Calculated properties

When tetragonal Pb$_{2}$SnSe$_{2}$Te in #107 is calculated with PBEsol (remark: without LO-TO splitting), the ω$_{max}$(Γ) is 124 cm⁻¹.
When orthorhombic MoAl in #65 is calculated with r2SCAN (remark: without LO-TO splitting), the ω$_{max}$(Γ) is 368 cm⁻¹.
We ran PBE on hexagonal ordered Mg$_{0.5}$Hg$_{0.5}$Se in #186 (remark: without LO-TO splitting) and found that its ω$_{max}$(Γ) is 290 cm⁻¹.
When a nanosheet of GeSe (germanium selenide) (on the lattice of GeS) is calculated with optB88-vdW (remark: doubtful: it relaxed to a cell whose proportions differ from the given one's by over 8%; without LO-TO splitting), the ω$_{max}$(Γ) is 215 cm⁻¹.
We ran rigid-ion Morse (force field) on orthorhombic ordered Sn$_{0.5}$Si$_{0.5}$O$_{2}$ in #65 (-1% biaxial strain in the (001) plane) (remark: without LO-TO splitting) and found that its ω$_{max}$(Γ) is 961 cm⁻¹.
When trigonal YGaN$_{2}$ in #156 is calculated with PBEsol (remark: without LO-TO splitting), the ω$_{max}$(Γ) is 629 cm⁻¹.
We ran MACE-MPA-0 (machine-learned potential) on tetragonal ordered Sr$_{0.5}$Ca$_{0.5}$RuO$_{3}$ in #121 (remark: without LO-TO splitting) and found that its ω$_{max}$(Γ) is 620 cm⁻¹.
When tetragonal LaAlO$_{3}$ (lanthanum aluminate) in #140 is calculated with PBEsol (remark: without LO-TO splitting), the ω$_{max}$(Γ) is 756 cm⁻¹.
When hexagonal rhenium diboride (+2% uniaxial strain along [1-100], other dimensions held) is calculated with PET-OMat-S (machine-learned potential) (remark: without LO-TO splitting), the ω$_{max}$(Γ) is 761 cm⁻¹.
We ran PBEsol on a sheet of GeC (-0.8% uniaxial strain along a shortest lattice vector) (remark: without LO-TO splitting) and found that its ω$_{max}$(Γ) is 877 cm⁻¹.
When orthorhombic CdZn$_{2}$S$_{3}$ in #44 (-0.5% biaxial strain in the (100) plane) is calculated with PBE (remark: without LO-TO splitting), the ω$_{max}$(Γ) is 314 cm⁻¹.
We ran Tersoff (force field) on orthorhombic GeSi$_{5}$ in #51 (remark: without LO-TO splitting) and found that its ω$_{max}$(Γ) is 531 cm⁻¹.
We ran PBE on MgCdTe2 in P-4m2 (remark: without LO-TO splitting) and found that its ω$_{max}$(Γ) is 247 cm⁻¹.
When rhombohedral Ba$_{2}$NBr in #166 is calculated with PBEsol (remark: without LO-TO splitting), the ω$_{max}$(Γ) is 347 cm⁻¹.
When Sn3Ge in P-4m2 (-1.6% biaxial strain in the (001) plane) is calculated with GFN1-xTB (tight binding) (remark: without LO-TO splitting), the ω$_{max}$(Γ) is 226 cm⁻¹.
When rhombohedral Bi$_{2}$Te$_{3}$ (bismuth telluride) in #166 (-1.6% biaxial strain in the (0001) plane) is calculated with LDA (remark: without LO-TO splitting), the ω$_{max}$(Γ) is 145 cm⁻¹. In the lab, unstrained Bi2Te3 (tetradymite, R-3m) shows a highest zone-centre phonon of 134 cm⁻¹ (Raman spectroscopy).
When rhombohedral SiC (silicon carbide) in #166 (-0.8% uniaxial strain along [11-20]) is calculated with MEAM (force field) (remark: without LO-TO splitting), the ω$_{max}$(Γ) is 1534 cm⁻¹. Experimentally, unstrained SiC (3-layer polytype, F-43m) has a highest zone-centre phonon of 795 cm⁻¹ (Raman).
When orthorhombic LuSc$_{6}$AlN$_{8}$ in #25 is calculated with MACE-MPA-0 (machine-learned potential) (remark: without LO-TO splitting), the ω$_{max}$(Γ) is 646 cm⁻¹.
We ran PET-OMat-S (machine-learned potential) on B3 zinc oxide (-4.5% biaxial strain in the (110) plane) (remark: without LO-TO splitting) and found that its ω$_{max}$(Γ) is 406 cm⁻¹. When ZnO (P63mc) is measured, the highest zone-centre phonon is 552 cm⁻¹ (the silent B1 mode, at 10 K, by inelastic neutron scattering, on a single crystal).
We ran SevenNet-0 (machine-learned potential) on rhombohedral VNi$_{4}$Si$_{10}$ in #166 (remark: without LO-TO splitting) and found that its ω$_{max}$(Γ) is 346 cm⁻¹.
We ran PET-OMat-S+D3(BJ) (machine-learned potential) on a nanosheet of ScSbSe$_{2}$Te (remark: without LO-TO splitting) and found that its ω$_{max}$(Γ) is 267 cm⁻¹.
We ran PET-OMAD-S (machine-learned potential) on orthorhombic TiTa in #65 (-2.4% uniaxial strain along [100]) (remark: without LO-TO splitting) and found that its ω$_{max}$(Γ) is 179 cm⁻¹.
When cubic LaSe (lanthanum monoselenide) in #225 (on the lattice of LaTe) is calculated with PET-OMat-S (machine-learned potential) (remark: without LO-TO splitting), the ω$_{max}$(Γ) is 118 cm⁻¹.
When NiAs2 in Fm-3m (+1.5% uniaxial strain along [110], other dimensions held) is calculated with PBEsol (remark: without LO-TO splitting), the ω$_{max}$(Γ) is 176 cm⁻¹.
We ran PET-OMat-S (machine-learned potential) on a sheet of GaSe (+1.5% biaxial strain in its plane) (remark: without LO-TO splitting) and found that its ω$_{max}$(Γ) is 286 cm⁻¹.
When δ-TaN in Fm-3m is calculated with SevenNet-0 (machine-learned potential) (remark: without LO-TO splitting), the ω$_{max}$(Γ) is 407 cm⁻¹.
When orthorhombic CsCuO$_{2}$ in #63 (-0.75% biaxial strain in the (001) plane) is calculated with PBEsol (remark: without LO-TO splitting), the ω$_{max}$(Γ) is 658 cm⁻¹.
We ran MACE-MPA-0 (machine-learned potential) on rutile tin dioxide in #136 (-1.6% biaxial strain in the (001) plane) (remark: without LO-TO splitting) and found that its ω$_{max}$(Γ) is 735 cm⁻¹. Measurements on unstrained SnO2 (rutile, P42/mnm) find a highest zone-centre phonon of 776 cm⁻¹ (B2g Raman).
When hexagonal ZrNiCu in #189 is calculated with SevenNet-0 (machine-learned potential) (remark: doubtful: it relaxed to a cell whose proportions differ from the given one's by over 8%; without LO-TO splitting), the ω$_{max}$(Γ) is 249 cm⁻¹.
We ran CHGNet 0.3.0 (machine-learned potential) on rhombohedral AgCrSe$_{2}$ (silver chromium diselenide) in #160 (+1% biaxial strain in the (0001) plane) (remark: without LO-TO splitting) and found that its ω$_{max}$(Γ) is 210 cm⁻¹. In experiments on unstrained AgCrSe2 (R3m), the highest zone-centre phonon is 263.7 cm⁻¹ (single crystal, in the basal plane, 14 K, infrared reflectivity).
When cubic PtFe in #221 is calculated with LDA (remark: not the ground state; without LO-TO splitting), the ω$_{max}$(Γ) is 170 cm⁻¹.
We ran optB88-vdW on cubic lanthanum dihydride (remark: without LO-TO splitting) and found that its ω$_{max}$(Γ) is 966 cm⁻¹.